First-principles data

Calculations on InAl₂ [I4/mmm] (at 4 gigapascals) with GGA-PBEsol yield a mean atomic volume of 18.3 Å^3/atom.

Calculations on LiInIr₄O₈ [F4̄3m] with SevenNet-0 (machine-learned potential) yield a mean atomic volume of 12.5 Å^3/atom.

Calculations on B2 LaHg with r2SCAN+D4 yield a mean atomic volume of 29.3 Å^3/atom. Experimentally, it has a volume of 28.85 Å³/atom (diffraction).

With AM05, we obtain for NbW₂CN₂ [P6̄m2] a mean atomic volume of 10.3 Å^3/atom.

With GFN1-xTB (tight binding), we obtain for Ga2PAs [P3m1] (P3m1 order with 33% unlike pairs) a mean atomic volume of 23.2 Å^3/atom.

With PET-MAD-S 1.6 (machine-learned potential), we obtain for AgCu2Sb [F-43m] (at 4 GPa) a mean atomic volume of 16.0 Å^3/atom.

With PET-OMAD-S (machine-learned potential), we obtain for Sn2Si3Ge5 [R3m] a mean atomic volume of 24.0 Å^3/atom.

Calculations on ordered W₀.₅Mo₀.₅ [Amm2] (ε_[010] = +0.75%, uniaxial) with PET-OMat-S (machine-learned potential) yield a mean atomic volume of 16.0 Å^3/atom.

Calculations on Ca₂Sb [I4/mmm] with GGA-PBEsol yield a mean atomic volume of 30.6 Å^3/atom. In the lab, Ca2Sb (I4mm) shows a volume of 30.04 Å³/atom (diffraction).

With PET-OMAD-S (machine-learned potential), we obtain for CdPbSSe [R3m] a mean atomic volume of 23.8 Å^3/atom.

With SCAN, we obtain for Si [Pm-3m] a mean atomic volume of 15.8 Å^3/atom. In experiments on Si (Fd-3m), the volume is 20.02 Å³/atom (300 K, diffraction).

With GGA-PBE, we obtain for InB₃P₄ [P4̄3m] (ε_[111] = +0.8%, uniaxial) a mean atomic volume of 15.1 Å^3/atom.

Calculations on W₃AlC₂ [P6₃/mmc] with PET-OMAD-S (machine-learned potential) yield a mean atomic volume of 12.2 Å^3/atom.

Calculations on CoZnTe₂ [P3̄m1] with PET-OMat-S (machine-learned potential) yield a mean atomic volume of 20.6 Å^3/atom.

Calculations on In₂AlNP₂ [P3m1] (at 4.5 gigapascals) with optB88-vdW yield a mean atomic volume of 20.1 Å^3/atom.

Calculations on Ba2SrTi3O9 [Cmmm] (-1% biaxial strain in the (001) plane) with rigid-ion Morse (force field) yield a mean atomic volume of 12.5 Å^3/atom.

Calculations on Ca₂AgSn [Amm2] (ε_[001] = -0.8%, uniaxial) with GGA-PBEsol yield a mean atomic volume of 26.7 Å^3/atom.

Calculations on NiSi [Pmmn] with GGA-PBEsol yield a mean atomic volume of 11.3 Å^3/atom. Measurements on NiSi (Pnma) find a volume of 12.15 Å³/atom (diffraction).

With SevenNet-0 (machine-learned potential), we obtain for cubic barium zirconate (Pm-3m starting model) a mean atomic volume of 15.4 Å^3/atom. Experimentally, BaZrO3 (Pm-3m) has a volume of 14.73 Å³/atom (diffraction).

With MACE-MPA-0 (machine-learned potential), we obtain for barium aluminum tantalate (Ba₂AlTaO₆) [Fm3̄m] (R3̄ before relaxation) a mean atomic volume of 13.0 Å^3/atom.

With MACE-MPA-0 (machine-learned potential), we obtain for ordered ZnS₀.₆Se₀.₄ [Cm] a mean atomic volume of 21.6 Å^3/atom.

Calculations on HfNbO₄ [Pmn2₁] with GGA-PBEsol yield a mean atomic volume of 19.8 Å^3/atom.

Calculations on chromium(II,III) fluoride (Cr₂F₅) [C2/c] (ε_[010] = -1.5%, uniaxial) with PET-OMat-S (machine-learned potential) yield a mean atomic volume of 13.5 Å^3/atom. Measurements on unstrained Cr2F5 (C2/c) find a volume of 12.85 Å³/atom (diffraction).

With GGA-PBEsol, we obtain for MnFePd₃Ni₃ [Amm2] ((001) plane strained biaxially by +1.5%) a mean atomic volume of 12.7 Å^3/atom.